Calculated properties

Within GGA-PBEsol, Mg₃CdSe₄ (space group R3̄m, No. 166) is found to have a long-wavelength refractive index n_∞ averaged over polarisation directions of 2.771.
Sc₂In₂AlN₅ (space group R3̄m, No. 166) was studied in GGA-PBEsol, where its long-wavelength refractive index n_∞ averaged over polarisation directions equals 2.983.
HfSn₂SiO₈ (space group I4̄m2, No. 119) was studied in GGA-PBEsol, where its long-wavelength refractive index n_∞ averaged over polarisation directions equals 2.121.
Within GGA-PBEsol, MgWO4 (space group Cmcm) is found to have a long-wavelength refractive index n_∞ averaged over polarisation directions of 1.807. Experiment gives MgWO4 (P2/c) a refractive index of 1.988 (at 633 nm, least principal value, prism coupler).
Within GGA-PBEsol, HfZrO4 (space group P-4m2) (at 2.5 GPa) is found to have a long-wavelength refractive index n_∞ averaged over polarisation directions of 2.319 and a birefringence (n_e − n_o) of -0.106.
Within GGA-PBEsol, Rb₂NaLiS₂ (space group P4̄m2, No. 115) is found to have a long-wavelength refractive index n_∞ averaged over polarisation directions of 1.938 and a birefringence (n_e − n_o) of -0.011.
Within GGA-PBEsol, BeZnTe₂ (space group P4̄m2, No. 115) (-1.6% uniaxial deformation along [110]) is found to have a long-wavelength refractive index n_∞ averaged over polarisation directions of 2.872.
Within GGA-PBEsol, CaBeSe₂ (space group Cm, No. 8) is found to have a long-wavelength refractive index n_∞ averaged over polarisation directions of 2.432.
MgZrIrAl (space group F4̄3m, No. 216) was studied in GGA-PBEsol, where its long-wavelength refractive index n_∞ averaged over polarisation directions equals 4.406 and its birefringence (n_e − n_o) equals 0.000.
Be₂Al₂Si₂P₃N₃ (space group P1, No. 1) was studied in GGA-PBEsol (remark: doubtful), where its long-wavelength refractive index n_∞ averaged over polarisation directions equals 2.991.
Within GGA-PBEsol, Ba₂AuO₂F (space group R3̄m, No. 166) is found to have a long-wavelength refractive index n_∞ averaged over polarisation directions of 1.939 and a birefringence (n_e − n_o) of -0.052.
Mg₄ZnO₅ (space group I4/m, No. 87) was studied in GGA-PBEsol, where its long-wavelength refractive index n_∞ averaged over polarisation directions equals 1.881 and its birefringence (n_e − n_o) equals 0.021.
Cs₂HgPo₂ (space group C2/m, No. 12) (+0.5% uniaxial deformation along [001]) was studied in GGA-PBEsol (remark: doubtful), where its long-wavelength refractive index n_∞ averaged over polarisation directions equals 2.454.
Within GGA-PBEsol, Cu₃NbS₃Se (space group R3m, No. 160) is found to have a long-wavelength refractive index n_∞ averaged over polarisation directions of 2.666.
Within GGA-PBEsol, Cs₂Li₂SeTe (space group P4mm, No. 99) is found to have a long-wavelength refractive index n_∞ averaged over polarisation directions of 2.182 and a birefringence (n_e − n_o) of -0.092.
Within GGA-PBEsol, Sc₆ZnGeN₈ (space group P4̄2m, No. 111) is found to have a long-wavelength refractive index n_∞ averaged over polarisation directions of 2.627.
Within GGA-PBEsol, BeZn₃S₄ (space group I4̄2m, No. 121) is found to have a long-wavelength refractive index n_∞ averaged over polarisation directions of 2.435 and a birefringence (n_e − n_o) of -0.009.
Within GGA-PBEsol, wurtzite BAs (space group P63mc) (at 4 GPa) is found to have a long-wavelength refractive index n_∞ averaged over polarisation directions of 3.103 and a birefringence (n_e − n_o) of 0.097. Measurements on BAs (zincblende, F-43m) at ambient pressure find a refractive index of 3.04 (at 908 nm).
HfSi₂GeO₈ (space group Cmmm, No. 65) was studied in GGA-PBEsol, where its long-wavelength refractive index n_∞ averaged over polarisation directions equals 2.042.
Within SOGGA, Sr₂Sn₄TeS₅ (space group C2, No. 5) (remark: doubtful) is found to have a long-wavelength refractive index n_∞ averaged over polarisation directions of 3.537.
CsGaSbH (space group P3m1) was studied in LDA (remark: doubtful), where its long-wavelength refractive index n_∞ averaged over polarisation directions equals 3.321.
Within GGA-PBEsol, Li₇O₂I₃ (space group I4/mmm, No. 139) is found to have a long-wavelength refractive index n_∞ averaged over polarisation directions of 2.079 and a birefringence (n_e − n_o) of -0.006.
Rb₂HgSe₂ (space group I4/mmm, No. 139) was studied in GGA-PBEsol, where its long-wavelength refractive index n_∞ averaged over polarisation directions equals 1.888.
Within N12, K2TaNbO6 (space group Imm2) (-1% biaxial strain in the (010) plane) is found to have a long-wavelength refractive index n_∞ averaged over polarisation directions of 2.412. As measured, KTa0.5Nb0.5O3 (alloy) has a refractive index of 2.275 (film, at 488 nm).